Simulation summary

In3PAs2 (space group C222); PBE0 (remark: doubtful: it includes the strain energy of another functional's geometry); energy relative to the I-4m2 ordering -0.562 meV/atom
Pb<sub>2</sub>SeTe (space group P4/mmm), +1.5% strain applied along the [110] axis; r²SCAN; atomic volume 33 Å^3/atom
In<sub>3</sub>GaTe<sub>2</sub>Se<sub>2</sub>, 2D sheet, uniaxial strain of -1% in the sheet plane, transverse to the shortest primitive vector; PBEsol (remark: doubtful); electron affinity 4.3 eV
SnSi<sub>3</sub> (space group P-3m1), under biaxial strain of -1.5% in the (10-10) plane; PET-OMat-S (machine-learned potential); atomic volume 23 Å^3/atom
PtTe (space group R-3m); PET-OMAD-S (machine-learned potential) (remark: doubtful: it includes the strain energy of another functional's geometry); formation energy -0.3 eV per atom
W<sub>2</sub>C (space group P-31m); r²SCAN; formation energy 0.0 eV per atom; vs experiment: W2C (phase not stated): formation enthalpy -26 kJ/mol (298 K)
Ba3SrV4O12 (space group Pmmm); PBE+U; lattice constant a 3.943 Å; b 5.640 Å; cell parameter along the c axis 11.25 Å
MgInAlO<sub>4</sub> (space group R3m), -1.2% strain applied along the [0001] axis; PBEsol; average lateral strain 0.367 %
CuSn (space group P6/mmm), under biaxial strain of +1.2% in the (0001) plane; r2SCAN+rVV10; calculated bandgap 0.0 eV
Ti<sub>2</sub>NbMoAl<sub>12</sub> (space group P4/mmm); PBEsol; formation energy -0.4 eV per atom
CoRu<sub>2</sub>Ni (space group P3m1); r²SCAN; calculated bandgap 0.0 eV
Ta<sub>2</sub>W<sub>2</sub>S<sub>5</sub>Se<sub>3</sub> (space group Cm); RPBE; density of states within about 0.4 eV of the Fermi energy 0.405 states/eV per atom
MoReSe4 (space group P-6m2); rev-vdW-DF2; magnetic moment 0.1 μ_B/atom
PbSb2O6-type SrSb<sub>2</sub>O<sub>6</sub>, under biaxial strain of -1.2% in the (0001) plane; PBE0@PBE; calculated bandgap 5.5 eV; vs experiment: unstrained SrSb2O6 (P-31m): band gap 5.0 eV (powder, optical)
BN (space group F-43m); PET-OMAD-S (machine-learned potential); formation energy -1.4 eV per atom; vs experiment: formation enthalpy -266.1 kJ/mol (cubic (c-BN), 298 K)
RhCo3 (space group Cmmm); LDA (remark: doubtful: it includes the strain energy of another functional's geometry); formation energy 0.1 eV per atom
CsRbO (space group F-43m), under biaxial strain of -1.5% in the (001) plane; PBEsol; calculated bandgap 1.7 eV
Ti3Ta3Ru4Cu2 (space group P-3m1), -1.2% biaxial strain in the (0001) plane; r²SCAN; energy relative to the unstrained structure 4.761 meV/atom; mean in-plane stress σ<sub>∥</sub> (positive = tensile) -4.408 GPa
HfSn<sub>3</sub>O<sub>8</sub> (space group P-4m2), lattice parameters set to HfZr<sub>3</sub>O<sub>8</sub> values; PBE; calculated bandgap 1.5 eV
H-LaBO<sub>3</sub>; PBE; m<sub>e</sub>* 2.37 m0
Mo<sub>2</sub>Ru<sub>2</sub>CN<sub>3</sub> (space group P3m1), under 4 GPa pressure; r²SCAN; relative volume change -1.672 %
Ga<sub>2</sub>AlP<sub>3</sub> (space group P3m1); HSE06@PBE; calculated bandgap 2.2 eV
NiSi<sub>3</sub>P<sub>4</sub> (space group I-42m), under biaxial strain of +1.5% in the (110) plane; PBEsol; energy relative to the unstrained structure 5.421 meV/atom; mean in-plane stress σ<sub>∥</sub> (positive = tensile) 3.347 GPa
BaSrZr<sub>2</sub>O<sub>6</sub> (space group P4/mmm), under biaxial strain of -1.5% in the (001) plane; PBEsol; energy relative to the unstrained structure 8.119 meV/atom; mean in-plane stress σ<sub>∥</sub> (positive = tensile) -6.093 GPa
Fe (space group Im-3m), +1.6% biaxial strain in the (001) plane, other dimensions held; r²SCAN; calculated bandgap 0.0 eV; vs experiment: unstrained Fe (Im-3m): band gap 0 eV (a metal, no gap)
NiFe (space group C2/m), -1.5% strain applied along the [010] axis; MEAM (force field); energy relative to the unstrained structure 2.014 meV/atom; σ<sub>uniaxial</sub> (tensile > 0) -3.825 GPa
MoOS (space group P4/nmm); optB88-vdW; density of states within about 0.2 eV of the Fermi energy 0.592 states/eV per atom
Si<sub>4</sub>C<sub>3</sub>Ge (space group Pmm2), under 6 GPa pressure; rev-vdW-DF2; lattice constant a 2.778 Å; b 2.986 Å; cell parameter along the c axis 12.38 Å; mass per unit volume 3.575 g cm⁻³; average distance from each atom to its closest neighbor 1.947 Å; shortest Si–neighbor distance in the first coordination shell 1.811 Å
Hf2Zn (space group I4/mmm); PBEsol; formation energy -0.2 eV per atom
NbMoSe2Te2, sheet; r²SCAN (remark: doubtful); E<sub>vac</sub> − E<sub>F</sub> 5.1 eV
WCoNi<sub>2</sub>Si<sub>8</sub> (space group P2/m); PBE; density of states within about 0.4 eV of the Fermi energy 0.432 states/eV per atom
In<sub>2</sub>PAs (space group P-4m2), +1.5% strain applied along the [001] axis; GFN1-xTB (tight binding); lowest optical phonon frequency at Γ (imaginary shown as negative) 34.78 1/cm